Calculated properties

rutile HfO2 was studied in PBEsol+U, where its volume equals 12.4 Å³ per atom. Experimentally, HfO2 (P21/c) has a volume of 11.53 Å³/atom (diffraction).
Within optB88-vdW, SbNbN2Cl2 (space group R3m, No. 160) (+6.75% shear, axes [1-100] and [0001]) is found to have an energy relative to the unstrained cell of 3.656 meV/atom and a shear stress of 1.031 GPa.
delta-MgB2H8 ((100)-plane biaxial strain: -0.5%) was studied in DFT-r2SCAN, where its mean electron effective mass equals 0.60 electron masses.
Within DFT-PBE, Fe4O3F5 (space group Amm2, No. 38) (-0.75% [010] uniaxial strain) is found to have a largest spin moment on one atom of 3.537 μB, an energy relative to the unstrained cell of 0.430 meV/atom and a uniaxial stress, positive in tension of -1.229 GPa.
the sodium scandium bismuth antimonide Na2ScBiSb (space group P4/nmm, No. 129) (under 0.5 GPa) was studied in DFT (LDA), where its density of states within about 0.2 eV of the Fermi level equals 0.822 states/eV per atom.
MnVAsP (space group P3m1, No. 156) was studied in WC, where its net magnetic moment equals 0.39 μB per atom.
Within DFT-PBE, the tin indium tantalum oxide Sn2InTaO6 (space group P4/mmm, No. 123) (remark: doubtful) is found to have a hole mass (harmonic mean over directions) of 0.733 m_e.
Nb3Ag (space group Pm-3m) was studied in PET-OMat-S (machine-learned potential) (remark: without LO-TO splitting), where its highest zone-center phonon frequency equals 220 cm⁻¹.
Within AM05, CuAu-ordered InGaSb2 is found to have a volume of 32.3 Å³ per atom.
Within DFT (LDA), the yttrium gallium nitride YGaN2 (space group P-4m2, No. 115) is found to have a hole mass (harmonic mean over directions) of 1.366 m_e.
CuMnO2 (space group P-1) (+4.5% biaxial strain in the (001) plane) was studied in MACE-MPA-0 (machine-learned potential), where its volume equals 13.2 Å³ per atom. Experimentally, unstrained CuMnO2 (C2/m) has a volume of 11.38 Å³/atom (diffraction).
Within PBE0@PBE, antifluorite Na2S (space group Fm-3m, No. 225) ((001)-plane biaxial strain: -0.5%) is found to have a calculated smallest direct gap of 4.107 eV.
the potassium yttrium sulfide KYS2 (space group R-3m, No. 166) was studied in PET-MAD-S 1.6 (machine-learned potential), where its shear modulus (Hill average) equals 31.39 GPa, its Young's modulus (Hill average) equals 76.79 GPa, its elastic constant C11 equals 98.08 GPa, its elastic constant C12 equals 23.56 GPa, its elastic constant C13 equals 24.72 GPa and its elastic constant C33 equals 76.44 GPa.
the scandium gallium nitride Sc3GaN4 (space group P4/mmm, No. 123) (same cell size and shape as Sc3InN4) was studied in SevenNet-0 (machine-learned potential), where its bulk modulus equals 162 GPa.
GaB2N2P (space group P3m1, No. 156) was studied in MACE-MPA-0 (machine-learned potential), where its bulk modulus equals 199 GPa.
the rubidium gold copper oxide Rb2AuCuO2 (space group C2/m, No. 12) was studied in DFT-r2SCAN, where its lowest optical phonon at the zone centre (negative if imaginary) equals 36.40 cm⁻¹.